Task: estimate the r2SCAN result for a neutral Sb vacancy in In2GaAs2Sb (P3m1) (24-atom cell).
Answer: mean density of states in a window of roughly ±0.4 eV centred on E_F 0.148 states/eV per atom

Task: estimate the AM05 result for Bi2P2Te3 (C2/m).
Answer: mean density of states in a window of roughly ±0.4 eV centred on E_F 0.298 states/eV per atom

Q: What does PBEsol give for a neutral N vacancy (next to 5 Ti and 1 Zr) in ZrTi5N6 (C2/m) (36-atom cell)?
A: The mean density of states in a window of roughly ±0.4 eV centred on E_F is 0.401 states/eV per atom.

Task: estimate the LDA result for a neutral O(i) center in IrCuAl4 (I422) (24-atom host supercell).
Answer: mean density of states in a window of roughly ±0.4 eV centred on E_F 0.359 states/eV per atom

Q: What does AM05 give for layered LiTiO2 (R-3m)?
A: The mean density of states in a window of roughly ±0.4 eV centred on E_F is 0.402 states/eV per atom.

Q: What does PBEsol give for HfTaC2 (P4/mmm)?
A: The mean density of states in a window of roughly ±0.4 eV centred on E_F is 0.262 states/eV per atom, the G_H is 216.0 GPa, the E_VRH is 522.8 GPa, the elastic tensor component C11 is 570.6 GPa, the elastic tensor component C12 is 202.9 GPa and the elastic tensor component C13 is 125.1 GPa.
Experiment gives HfTaC2 (alloy, Fm-3m) a Young's modulus of 559.3 GPa.

Task: estimate the PBE result for a Bi(Ge) center (site 3 of 4) in SnSi3Ge4 (P3m1) (1/16 substitution).
Answer: mean density of states in a window of roughly ±0.4 eV centred on E_F 0.124 states/eV per atom

Q: What does rSCAN give for an O(N) center in Ga2NP (R3m) (1/7 substitution)?
A: The mean density of states in a window of roughly ±0.4 eV centred on E_F is 0.096 states/eV per atom.

Q: What does MS2 give for a Hf(Nb) center (site 1 of 2) in TiNb2TaC4 (P2/m) (25% Hf substitution)?
A: The mean density of states in a window of roughly ±0.4 eV centred on E_F is 0.307 states/eV per atom.

Task: estimate the WC result for TaCr2 (P63/mmc).
Answer: mean density of states in a window of roughly ±0.4 eV centred on E_F 0.954 states/eV per atom

Q: What does LDA give for a Nb(Ta) center in cubic Laves phase TaCo2 (1/8 substitution)?
A: The mean density of states in a window of roughly ±0.4 eV centred on E_F is 1.484 states/eV per atom and the highest spin magnetic moment among all atomic sites is 0.001 Bohr magnetons.

Q: What does PBEsol give for a N(O) center (next to 2 W) in RuWO5 (Amm2) (ε_biaxial = +0.75%, strain plane (100) in the ordered-cell basis, N doping level 5%)?
A: The mean density of states in a window of roughly ±0.4 eV centred on E_F is 0.270 states/eV per atom.